DFT results

SnS (space group P-6m2, hexagonal) | DFT (PBEsol) | volume: 23.2 Å³ per atom [expt.: SnS (Pnma): volume = 24.54 Å³/atom (diffraction)]
TaNbS5 (space group I4mm) | RPBE | density of states within about 0.2 eV of the Fermi level: 0.453 states/eV per atom
rutile NiF2 | DFT (PBEsol) | bulk modulus: 126 GPa [expt.: bulk modulus = 119.7 GPa (single crystal, Voigt-Reuss-Hill average of measured single-crystal constants)]
ordered AlP0.8As0.2 (space group Imm2, orthorhombic) | GFN1-xTB (tight binding) | volume: 21.5 Å³ per atom